compound & symmetry & case & method & result & observed \\
\hline
AlBNP & Pmm2, no. 25 & - & DFT (r2SCAN) & a 2.797 Å; cell parameter along the b axis 3.345 Å; c 4.771 Å; calculated density 3.079 g/cm3; average nearest-neighbor distance 1.796 Å & - \\
BeS & P-3m1 & - & r²SCAN+D3(BJ) & a 3.458 Å; c 6.018 Å; calculated density 2.188 g/cm3; average nearest-neighbor distance 2.081 Å & BeS (cubic, F-43m): density 2.36 g/cm³ (298 K) \\
LaCr2Si2C & P4/mmm & -0.5% uniaxial strain along [001] & DFT (r2SCAN) & a 4.004 Å; c 5.406 Å; calculated density 5.960 g/cm3; average nearest-neighbor distance 2.267 Å; minimum first-shell distance around Si 2.448 Å; longest Si bond length in the first coordination shell 3.162 Å & unstrained LaCr2Si2C (P4/mmm): a = 4.063, c = 5.43 Å (polycrystal, powder XRD) \\
hafnium platinum sulfide (HfPt₃S₈) & P-3m1, no. 164 & -1.5% biaxial strain in the (0001) plane & r²SCAN+D3(BJ) & a 3.513 Å; c 21.70 Å; calculated density 7.305 g/cm3; average nearest-neighbor distance 2.413 Å; minimum first-shell distance around Pt 2.377 Å; longest Pt bond length in the first coordination shell 2.382 Å & - \\